Computed values

Crystal	Space group	System	Functional	Remark	Valence band maximum below the vacuum level [eV]	measured
wolframite-type InTaO$_4$	-	(001) surface, 7.8-Å-thick slab	HSE06@PBE	-	7.84	-
orthorhombic ZnGeN$_2$	Pna2$_1$	(100) surface, 8.1-Å-thick slab	DFT-LDA	-	5.76	-
PdSeS	P2$_1$/c	(010) surface, 5.8-Å-thick slab	LAK	-	5.35	-
GaInAsSb	P3m1	(11-20) surface, 8.7 Å film	DFT (PBE)	-	4.89	-
In2GaAs2Sb	Imm2	(100) surface, 6.5 Å film	r2SCAN meta-GGA	-	5.10	-
LiZnPS$_4$	I-4	(100) surface, 5.7-Å-thick slab	HSE06@PBE	-	7.08	-
ordered Hf$_{0.5}$Ti$_{0.5}$S$_2$	P2/m	2D sheet, 1 layer thick	DFT (PBEsol)	-	6.24	-
CsKO	F-43m	(110) surface, 9.3-Å-thick slab	HSE06@PBE	-	3.36	-
ordered In$_{0.5}$Al$_{0.5}$Sb	R3m	(11-20) surface, 9.1-Å-thick slab	DFT (PBE)	-	4.74	-
AgReO4	I41/a	(001) surface, 8.7 Å film	PW91	-	7.47	-
ordered GeS$_{0.5}$Se$_{0.5}$	P2$_1$/m	2D sheet, 4L	r2SCAN meta-GGA	-	4.92	GeS0.5Se0.5 (alloy, Pnma): ionisation energy 5.6 eV (XPS)
ordered AlP$_{0.5}$Sb$_{0.5}$	Cm	(010) surface, 8.3-Å-thick slab	HSE06@PBE	-	5.59	-
Ge4Si3C	Cm	(010) surface, 9.4 Å film	DFT (PBEsol)	-	4.82	-
MgBe2As2	P-3m1	(11-20) surface, 3.8 Å film	DFT-LDA	-	5.53	-
ordered InTe$_{0.25}$S$_{0.25}$Se$_{0.5}$	Cm	2D sheet, 1 layer thick	PBE+D3(BJ)	doubtful	5.79	-
tetragonal GeO$_2$	-	(100) surface, 11.0-Å-thick slab	TPSS	-	8.46	-
Ge5SSeTe3	Cm	(010) surface, 4.1 Å film	DFT (PBE)	-	4.86	-
ordered Mg$_{0.5}$Zn$_{0.5}$O	R-3m	(11-20) surface, 6.0-Å-thick slab	DFT (PBE)	-	4.63	-
Pb4SnS2Te3	R-3m	(11-20) surface, 8.8 Å film	HSE03	-	4.92	-
ordered Hf$_{0.5}$Zr$_{0.25}$Ti$_{0.25}$NBr	Fmm2	2D sheet, 1 layer thick	SCAN	doubtful	6.66	-
BeSiP2	-	(11-20) film, about 11 Å thick (on the ordered crystal's own axes)	optB88-vdW	-	5.50	-
NaNCO	R3m	(11-20) surface, 3.5-Å-thick slab	DFT (PBEsol)	-	6.63	-
Al$_3$As$_2$Bi	I-4m2	(100) surface, 8.3-Å-thick slab	RPBE	-	4.31	-
rock-salt CdS	Fm-3m	(001) surface, 10.8-Å-thick slab	HSE06 hybrid DFT	-	5.70	CdS (phase not stated): ionisation energy 7.26 eV (photothreshold)